Computed values

[HSE06 hybrid DFT] SrPdSb2O6 in No. 146, with the lattice vectors of SrPdBi2O6: computed direct band gap = 1.732 eV
[SCAN+rVV10] NaIn3Sb2Te2 in P-4m2: formation energy from the elements = -0.38 eV/atom
[PET-OMAD-S+D3(BJ) (machine-learned potential)] ordered Mg0.5Zn0.5S in No. 26, ε_[010] = -1.2%, uniaxial: strain-induced change in total energy = 0.590 meV per atom, axial stress under uniaxial loading (tensile positive) = -0.754 GPa
[SCAN] Ni-Au compound NiAu2 in No. 65: DOS within ~0.2 eV of EF = 0.958 states/eV per atom
[r²SCAN+rVV10] PtNi2Ga in I-4m2: DOS within ~0.2 eV of EF = 1.268 states/eV per atom, average electron speed at the Fermi level = 2.170 10⁵ m/s
[r²SCAN+rVV10] O1-nickel(IV) oxide in No. 164: volume = 9.6 A^3/atom
[PET-MAD-S 1.6 (machine-learned potential)] Zr2Ti2Ru3N7 in R3m, -1.5% biaxial strain in the (0001) plane, other dimensions held: strain-induced change in total energy = 9.548 meV per atom, average in-plane stress (σxx + σyy)/2 (tensile > 0) = -10.36 GPa
[DFT (PBEsol)] sodium metathioantimonite in No. 12, (001)-plane biaxial strain: -1.5%: average in-plane stress (σxx + σyy)/2 (tensile > 0) = -1.701 GPa
[r2SCAN meta-GGA] Sc4ZrAg in P4/mmm, +2.4% biaxial strain in the (001) plane: lattice constant a = 3.318 Å, cell length c = 12.81 Å, crystal density = 4.462 g/cm3, mean nearest-neighbour distance = 3.074 Å, shortest Zr–neighbor distance in the first coordination shell = 3.190 Å, longest Zr–neighbour distance in the first coordination sphere = 3.318 Å
[HSE06+D3] C6H18Si2Po in No. 15: mean Po-site bond distance (CN = 2) = 2.609 Å
[DFT (PBEsol)] ordered Ga0.5Al0.5As in No. 12: bulk modulus = 65 GPa
[r²SCAN+D3(BJ)] C3ClN in No. 11, pressurized to 3 GPa: volume = 14.4 A^3/atom
[HSE06 hybrid DFT] ordered Cs0.5Rb0.5InBr2 in No. 1 (remark: doubtful: it includes the strain energy of another functional's geometry): relative energy taking the C2 atomic ordering with 100% unlike-species pairs as zero = -2.662 meV per atom
[HSE03] Tl4SSe in C2/m, -2.4% biaxial strain in the (010) plane, other dimensions held: DOS within ~0.2 eV of EF = 0.071 states/eV per atom
[PET-OMat-S (machine-learned potential)] Ga4N2PAs in No. 156, P3m1 ordering, 10% unlike pairs: relative energy taking the P3m1 atomic ordering with 40% unlike-species pairs as zero = -19.31 meV per atom
[DFT (PBEsol)] lead hafnium tin oxide (Pb2HfSnO6) in No. 225: electron effective mass m* = 0.28 m₀
[r2SCAN meta-GGA] ordered Si1.5Ge0.5C3 in No. 8: volume = 9.9 A^3/atom
[optB88-vdW] S in I4/mmm, at 2 GPa: volume = 21.1 A^3/atom [expt.: S (Fddd) at ambient pressure: volume = 25.52 Å³/atom (diffraction)]
[PET-OMat-S (machine-learned potential)] hafnium cobalt germanide (HfCo4Ge6) in No. 121: formation energy from the elements = -0.28 eV/atom
[HSE06 hybrid DFT] Sr2MgTe3 in P-3m1, P-3m1 order with 33% unlike pairs: volume = 33.4 A^3/atom
[WC] MgHg2SeTe2 in Immm (remark: doubtful: it includes the strain energy of another functional's geometry): formation energy from the elements = -0.41 eV/atom
[HSE06+D3] C8H8Cl4 in P21/c: mean first-shell distance ⟨R⟩ for the Cl site = 1.718 Å
[HSE06 hybrid DFT] titanium(IV) carbide in No. 194, pressurized to 8 GPa: DOS within ~0.2 eV of EF = 0.166 states/eV per atom, average electron speed at the Fermi level = 6.117 10⁵ m/s
[r2SCAN meta-GGA] ZrGeO4 in I41/a, -1.5% biaxial strain in the (001) plane: electron effective mass m* = 1.02 m₀